Within DFT-PBEsol, Ag2K2SeTe (P4mm) (+2% biaxial strain in the (001) plane, other dimensions held) is found to have a lowest optical phonon frequency at Γ (imaginary shown as negative) of 10.50 cm^-1.
Within DFT-PBEsol, cubic BAs (F-43m) (+2.25% shear strain between [001] and [110]) (remark: without LO-TO splitting) is found to have a top zone-centre optical mode of 702 cm^-1. As measured, unstrained BAs (zinc blende, F-43m) has a highest zone-centre phonon of 697.7 cm⁻¹ (single crystal, Raman spectroscopy).
NiPt2Co (Cmmm) (+1% biaxial strain in the (010) plane) was studied in DFT-PBE, where its total magnetic moment per atom equals 0.9 μ_B/atom.
Sn4Pb2Se3Te3 (P2/m) (-1.2% biaxial strain in the (001) plane) was studied in PET-MAD-S 1.6 (machine-learned potential), where its volume per atom equals 30 A^3/atom.
wurtzite ZnS (P63mc) was studied in DFT-PBE, where its G_VRH equals 32.39 GPa, its aggregate Young's modulus Y (VRH) equals 84.00 GPa, its second-order elastic constant C11 equals 114.7 GPa, its second-order elastic constant C12 equals 51.10 GPa and its second-order elastic constant C13 equals 38.63 GPa. Experiment gives it a shear modulus of 33.3 GPa (single crystal), a Young's modulus of 87.3 GPa (single crystal), a C11 of 131.2 GPa, a C12 of 59 GPa (single crystal, ultrasonic) and a C13 of 50.9 GPa.
Within HSE06@PBE, InCsCl4 (P42/nmc) (-1.5% biaxial strain in the (001) plane) is found to have a theoretical VBM–CBM gap of 5.2 eV.
NiTi2HfSi4 (Pm) (-3% biaxial strain in the (010) plane) was studied in DFT-PBEsol, where its unit cell dimension a equals 4.899 angstrom, its length of lattice vector b equals 3.797 angstrom, its lattice constant c equals 6.052 angstrom, its ρ_calc equals 6.625 g cm⁻³, its average nearest-neighbor distance equals 2.429 angstrom and its min. Ti–1NN distance equals 2.487 angstrom.
Within WC, ScInO3 (C2/m) (on the lattice of InGaO3) is found to have a theoretical VBM–CBM gap of 3.3 eV.